{"compound": "Sr₂Ag₃In", "space_group": "Cm", "method": "HSE06", "density of states within about 0.2 eV of the Fermi level [states/eV per atom]": 0.489}
{"compound": "half-Heusler CuMgBi", "system": "3 GPa", "method": "PBEsol", "density of states within about 0.2 eV of the Fermi level [states/eV per atom]": 0.181, "mean Fermi velocity [10⁵ m/s]": 7.895}
{"compound": "Lu₂CoNi₃", "space_group": "R3̄m", "method": "PBEsol+SOC", "density of states within about 0.2 eV of the Fermi level [states/eV per atom]": 1.037, "largest spin moment on one atom [μB]": 0.556, "largest orbital moment on one atom, in size [μB]": 0.055}
{"compound": "HfPtNiZn", "space_group": "F4̄3m", "method": "MS-B86bl", "density of states within about 0.2 eV of the Fermi level [states/eV per atom]": 0.549, "mean Fermi velocity [10⁵ m/s]": 5.240}
{"compound": "LaCu2Al3", "space_group": "P6/mmm", "method": "PBEsol", "density of states within about 0.2 eV of the Fermi level [states/eV per atom]": 0.313, "shear modulus (Hill average) [GPa]": 59.97, "Young's modulus (Hill average) [GPa]": 149.7, "elastic constant C11 [GPa]": 160.3, "elastic constant C12 [GPa]": 62.35, "elastic constant C13 [GPa]": 66.56}
{"compound": "YNi₂Zn", "space_group": "R3̄m", "method": "PBEsol", "density of states within about 0.2 eV of the Fermi level [states/eV per atom]": 0.584, "mean Fermi velocity [10⁵ m/s]": 3.966, "shear modulus (Hill average) [GPa]": 41.90, "Young's modulus (Hill average) [GPa]": 110.2, "elastic constant C11 [GPa]": 195.2, "elastic constant C12 [GPa]": 86.05}
{"compound": "Mo6ZnSi", "space_group": "Pm-3", "method": "PBEsol", "density of states within about 0.2 eV of the Fermi level [states/eV per atom]": 0.430, "shear modulus (Hill average) [GPa]": 133.2, "Young's modulus (Hill average) [GPa]": 340.7, "elastic constant C11 [GPa]": 480.2, "elastic constant C12 [GPa]": 144.5, "elastic constant C44 [GPa]": 114.1}
{"compound": "Pd", "system": "ε_biax = -1.6% in the (110) plane", "method": "PBEsol", "density of states within about 0.2 eV of the Fermi level [states/eV per atom]": 2.129, "mean Fermi velocity [10⁵ m/s]": 3.084, "Drude plasma energy (mean over directions) [eV]": 7.643, "resistivity times mean free path, ρλ (mean over directions) [10⁻¹⁶ Ω m²]": 4.025, "energy relative to the unstrained cell [meV/atom]": 5.627, "mean in-plane stress, positive in tension [GPa]": -4.097, "experiment": "unstrained Pd (Fm-3m): plasma energy 5.67 eV (from infrared Drude fit, optical)"}
{"compound": "Cd₂Ag₃", "space_group": "Immm", "system": "uniaxial strain ∥ [001]: -3%", "method": "PBEsol", "density of states within about 0.2 eV of the Fermi level [states/eV per atom]": 0.277, "energy relative to the unstrained cell [meV/atom]": 4.331, "uniaxial stress, positive in tension [GPa]": -2.700}
{"compound": "Pb₅Sn₃", "space_group": "R3m", "method": "optB88-vdW", "density of states within about 0.2 eV of the Fermi level [states/eV per atom]": 0.232}
{"compound": "Ca₂CdAl₇", "space_group": "P4mm", "method": "HSE06", "density of states within about 0.2 eV of the Fermi level [states/eV per atom]": 0.169}
{"compound": "CsCl-type RhIn", "space_group": "Pm-3m", "system": "-2% biaxial strain in the (001) plane", "method": "BEEF-vdW", "density of states within about 0.2 eV of the Fermi level [states/eV per atom]": 0.385, "mean Fermi velocity [10⁵ m/s]": 5.917, "mean in-plane stress, positive in tension [GPa]": 0.025}
{"compound": "WCu2Al", "space_group": "P4/mmm", "method": "LDA", "density of states within about 0.2 eV of the Fermi level [states/eV per atom]": 0.250, "mean Fermi velocity [10⁵ m/s]": 6.935}
{"compound": "Co₄NiAu", "space_group": "P4/mmm", "method": "LDA", "density of states within about 0.2 eV of the Fermi level [states/eV per atom]": 1.022, "spin polarisation near the Fermi level [%]": -65.13, "largest spin moment on one atom [μB]": 1.622}
{"compound": "Ti3RuAl2N2", "space_group": "P3m1", "method": "PBEsol", "density of states within about 0.2 eV of the Fermi level [states/eV per atom]": 0.602, "shear modulus (Hill average) [GPa]": 98.17, "Young's modulus (Hill average) [GPa]": 245.3, "elastic constant C11 [GPa]": 282.2, "elastic constant C12 [GPa]": 95.49, "elastic constant C13 [GPa]": 103.4}
{"compound": "HfNbV₂C₄", "space_group": "Pmm2", "method": "HSE06", "density of states within about 0.2 eV of the Fermi level [states/eV per atom]": 0.297}
{"compound": "Sn3Pb2Si3", "space_group": "Amm2", "system": "at 2 GPa", "method": "r2SCAN+rVV10+SOC", "density of states within about 0.2 eV of the Fermi level [states/eV per atom]": 0.093}
{"compound": "TaRuNiCu", "space_group": "Pmmm", "system": "ε_biax = -0.8% in the (001) plane", "method": "PBEsol", "density of states within about 0.2 eV of the Fermi level [states/eV per atom]": 0.207, "mean Fermi velocity [10⁵ m/s]": 3.951, "energy relative to the unstrained cell [meV/atom]": 2.279, "mean in-plane stress, positive in tension [GPa]": -3.582}
{"compound": "TiRh₄", "space_group": "I4/mmm", "method": "LDA", "density of states within about 0.2 eV of the Fermi level [states/eV per atom]": 1.203}
{"compound": "SrMgInAl2", "space_group": "Imm2", "method": "r2SCAN", "density of states within about 0.2 eV of the Fermi level [states/eV per atom]": 0.245, "Drude plasma energy (mean over directions) [eV]": 4.188, "resistivity times mean free path, ρλ (mean over directions) [10⁻¹⁶ Ω m²]": 24.12}
{"compound": "La₂Cu₂I", "space_group": "P6̄m2", "system": "with the lattice vectors of La₂Ni₂I", "method": "r2SCAN", "density of states within about 0.2 eV of the Fermi level [states/eV per atom]": 0.645, "Drude plasma energy (mean over directions) [eV]": 2.590, "Drude plasma energy (in the basal plane) [eV]": 3.054, "resistivity times mean free path, ρλ (mean over directions) [10⁻¹⁶ Ω m²]": 24.17, "resistivity times mean free path, ρλ (in the basal plane) [10⁻¹⁶ Ω m²]": 17.93}
{"compound": "Ag2Al5", "space_group": "C2/m", "system": "on the lattice of Co2Al5", "method": "r2SCAN", "density of states within about 0.2 eV of the Fermi level [states/eV per atom]": 0.291}
{"compound": "Ni₃Sn", "space_group": "I4/mmm", "system": "(110) in-plane biaxial strain of -3%, no out-of-plane cell relaxation", "method": "r2SCAN", "density of states within about 0.2 eV of the Fermi level [states/eV per atom]": 0.550, "mean Fermi velocity [10⁵ m/s]": 4.557, "energy relative to the unstrained cell [meV/atom]": 32.47, "mean in-plane stress, positive in tension [GPa]": -14.93}
{"compound": "rocksalt InP", "system": "uniaxial strain ∥ [111]: -1.5%", "method": "LDA", "density of states within about 0.2 eV of the Fermi level [states/eV per atom]": 0.545, "mean Fermi velocity [10⁵ m/s]": 7.536, "energy relative to the unstrained cell [meV/atom]": 1.343, "uniaxial stress, positive in tension [GPa]": -1.444}
{"compound": "Hf₂CoPtGe₂", "space_group": "P3m1", "method": "r2SCAN-L", "density of states within about 0.2 eV of the Fermi level [states/eV per atom]": 0.491}
{"compound": "YV2Sn2", "space_group": "I4/mmm", "method": "OFR2", "density of states within about 0.2 eV of the Fermi level [states/eV per atom]": 0.457}
{"compound": "Hf₂NiAu", "space_group": "P4mm", "method": "WC", "density of states within about 0.2 eV of the Fermi level [states/eV per atom]": 0.610, "mean Fermi velocity [10⁵ m/s]": 3.908}
{"compound": "BaPdAg₂", "space_group": "R3̄m", "method": "HSE06", "density of states within about 0.2 eV of the Fermi level [states/eV per atom]": 0.381, "mean Fermi velocity [10⁵ m/s]": 6.984}
{"compound": "Hf₂Ta₂CN₂", "space_group": "Imm2", "method": "LDA", "density of states within about 0.2 eV of the Fermi level [states/eV per atom]": 0.360}
{"compound": "Pt3Pd", "space_group": "Pm-3m", "method": "HSE06", "density of states within about 0.2 eV of the Fermi level [states/eV per atom]": 1.133}
{"compound": "Pt₃Rh", "space_group": "Pm3̄m", "method": "SCAN", "density of states within about 0.2 eV of the Fermi level [states/eV per atom]": 1.648, "mean Fermi velocity [10⁵ m/s]": 3.456}
{"compound": "NaNiO2", "space_group": "P21/c", "system": "+4.5% shear strain between [100] and [010]", "method": "GAM", "density of states within about 0.2 eV of the Fermi level [states/eV per atom]": 0.219, "spin polarisation near the Fermi level [%]": 99.25, "largest spin moment on one atom [μB]": 0.704, "experiment": "unstrained NaNiO2 (monoclinic Jahn-Teller distorted layered structure, C2/m): ordered moment 1 μB (powder, for Ni, neutron diffraction)"}